Crystal; Space group; System; Functional; Remark; Result; measured
Hf2ZrMoO8; Pmm2; -; PBEsol; doubtful: it includes the strain energy of another functional's geometry; formation energy -3.11 eV/atom; -
V2SiN2S2; P-6m2; biaxially strained by -2.4% in the (0001) plane; PBE; -; "energy relative to the unstrained cell 22.01 meV/atom; mean in-plane stress, positive in tension -13.05 GPa"; -
GaAs; Pa-3; on the lattice of InAs; PBE; -; bulk modulus 19 GPa; unstrained GaAs (F-43m): bulk modulus = 74.8 GPa (single crystal, 300 K, from single-crystal elastic constants)
Sn3Si3P8; P-6; at 1.5 GPa; PET-OMat-S (machine-learned potential); -; volume 24.8 Å³/atom; -
Ni4AgAuSn2; P4/mmm; biaxially strained by -0.75% in the (001) plane; PBE; -; volume 14.9 Å³/atom; -
TiSeTe; -; sheet, on the lattice of HfSeTe; PBEsol; doubtful; work function 5.01 eV; -
Ba2Cu3O4Cl2; I4/mmm; shear strain of +2.25% between the [001] and [100] directions; LDA; -; "density of states within about 0.4 eV of the Fermi level 0.286 states/eV per atom; energy relative to the unstrained cell 0.439 meV/atom; shear stress 0.343 GPa"; -
tetragonal SrZrO3; I4/mcm; -; LDA; -; hole mass (harmonic mean over directions) 2.283 m_e; -
InSbSeTe2; -; free-standing 2D crystal, ε_biax = +3% in plane; PW91; -; hole mass (harmonic mean over directions) 0.938 m_e; -
cubic PbTiO3; Pm-3m; -; PBE; -; energy relative to the R3m structure 20.59 meV/atom; -
In2AlP2Sb; I-4m2; -; PBE; -; formation energy -0.24 eV/atom; -
Ni5S8; C2/m; -; PBE; -; volume 15.5 Å³/atom; -
Ti2AgAl; P4/mmm; -; PBEsol; doubtful: it includes the strain energy of another functional's geometry; formation energy -0.21 eV/atom; -
Hf2S3Se; P3m1; -; rev-vdW-DF2; -; volume 23.0 Å³/atom; -
P2S3; P2_1/c; -; PBE+D3(BJ); -; volume 21.6 Å³/atom; -
MoCrC2; P-3m1; -; PBE; -; "density of states within about 0.2 eV of the Fermi level 0.444 states/eV per atom; mean Fermi velocity 3.001 10⁵ m/s"; -
NaLiCu2Se2; Immm; biaxially strained by +2% in the (001) plane; PBE0; -; computed smallest direct gap 2.671 eV; -
GeSi3; P-4m2; biaxially strained by +1% in the (100) plane; Tersoff (force field); without LO-TO splitting; highest zone-center phonon 512 cm-1; Si0.75Ge0.25 (diamond-type random alloy, Fd-3m): highest zone-centre phonon = 502 cm⁻¹ (film, 300 K, Raman scattering)
WSeS; P-6m2; biaxially strained by +2.4% in the (0001) plane; r2SCAN; -; computed band gap 0.55 eV; WSeS (P3m1): optical gap = 1.84 eV (film, 1 layer, photoluminescence band centre)
LiPbN; P42/mmc; -; r2SCAN; -; density of states within about 0.2 eV of the Fermi level 0.201 states/eV per atom; -
CdPbSTe; P3m1; -; r2SCAN; -; computed smallest direct gap 1.436 eV; -
2H-WSe2; P6_3/mmc; biaxially strained by -2.4% in the (0001) plane; PBE0@PBE; -; computed band gap 1.97 eV; WSe2 (P63/mmc): band gap = 1.2 eV (n-type)
AgP2SbSe6; C2; -; PBE+D3(BJ); doubtful; hole mass (harmonic mean over directions) 0.779 m_e; -
Ti3AlC2; P6_3/mmc; +1.5% uniaxial strain parallel to [0001]; PET-MAD-S 1.6 (machine-learned potential); -; volume 12.9 Å³/atom; -